Computed values

At the PBE level, Zr2PtNiSi4 (Pm) shows a length of lattice vector a of 5.306 Å, a b-axis length of 3.976 Å, a cell parameter along the c axis of 5.790 Å, a mass per unit volume of 7.458 g/cm3, an average nearest-neighbour interatomic distance of 2.526 Å and a lattice parameter β (conventional cell) of 90.90 °.
At the PBE level, Sr₂LaTaAs₄ (No. 12) (under uniaxial strain of -0.5% in the [010] direction) shows a length of lattice vector a of 14.52 Å, a b-axis length of 4.100 Å, a cell parameter along the c axis of 7.272 Å, a mass per unit volume of 6.200 g/cm3, an average nearest-neighbour interatomic distance of 2.837 Å and a shortest bond length from Sr to its first coordination sphere of 3.094 Å.
In the lab, unstrained HgTe (coloradoite, F-43m) shows a density of 8.07 g/cm³ (natural mineral). According to PBE, cinnabar HgTe ((0001) biaxial strain, ε = +0.5%) has a length of lattice vector a of 4.768 Å, a cell parameter along the c axis of 10.38 Å, a mass per unit volume of 7.998 g/cm3, an average nearest-neighbour interatomic distance of 2.734 Å, a shortest bond length from Hg to its first coordination sphere of 2.734 Å and a largest Hg–ligand distance in the first coordination shell of 2.734 Å.
According to PBEsol, Ni₃Cu₄ (No. 12) has a length of lattice vector a of 8.252 Å, a b-axis length of 2.488 Å, a cell parameter along the c axis of 7.488 Å, a mass per unit volume of 9.341 g/cm3, an average nearest-neighbour interatomic distance of 2.463 Å and a lattice parameter β (conventional cell) of 95.73 °.
Measurements on ZrCl4 (P2/c) find a = 6.361, b = 7.407, c = 6.256 Å (X-ray diffraction, on the paper's own axes). Measurements on unstrained ZrCl4 (P2/c) find a density of 2.8 g/cm³ (298 K). At the PBE+D3(BJ) level, ZrCl4 (P2/c) (+1.2% biaxial strain in the (010) plane) shows a length of lattice vector a of 6.401 Å, a b-axis length of 7.345 Å, a cell parameter along the c axis of 6.283 Å, a mass per unit volume of 2.766 g/cm3, an average nearest-neighbour interatomic distance of 2.398 Å and a shortest bond length from Zr to its first coordination sphere of 2.326 Å.
According to PBEsol, ScZrGa₂ (No. 47) ((001) biaxial strain, ε = -1%) has a length of lattice vector a of 3.013 Å, a b-axis length of 3.886 Å, a cell parameter along the c axis of 6.125 Å, a mass per unit volume of 6.381 g/cm3, an average nearest-neighbour interatomic distance of 2.891 Å and a shortest bond length from Sc to its first coordination sphere of 2.885 Å.
Experimentally, ScCuO2 (P63/mmc) has a = 3.217, c = 11.405 Å (200 K, diffraction). At the PBE level, 2H-ScCuO₂ shows a length of lattice vector a of 3.249 Å, a cell parameter along the c axis of 11.46 Å, a mass per unit volume of 4.452 g/cm3, an average nearest-neighbour interatomic distance of 1.917 Å, a shortest bond length from Sc to its first coordination sphere of 2.136 Å and a largest Sc–ligand distance in the first coordination shell of 2.136 Å.
Experiment gives Ti (Im-3m) a = 3.307 Å (beta, bcc (W type), above 900 C) and a density of 4.35 g/cm³ (β (bcc)). At the PBEsol level, β-Ti shows a length of lattice vector a of 3.208 Å, a mass per unit volume of 4.815 g/cm3, an average nearest-neighbour interatomic distance of 2.778 Å and a shortest Ti–X distance (X any atom) of 2.778 Å.